DFT results

According to r2SCAN meta-GGA, Ti3O5 (trititanium pentoxide) (Cmcm) has a mean atomic volume of 11.5 Å^3/atom. Experiment gives it a volume of 10.77 Å³/atom (diffraction).
According to r2SCAN+rVV10, Ag8Hg16AuIn7Se32 (P1) has a mean atomic volume of 27.9 Å^3/atom.
According to r2SCAN meta-GGA, Cu3CoSi8P12 (P1) has a mean atomic volume of 17.8 Å^3/atom.
According to r2SCAN meta-GGA, MgNb2Ru3 intermetallic (P-3m1) has a mean atomic volume of 15.3 Å^3/atom.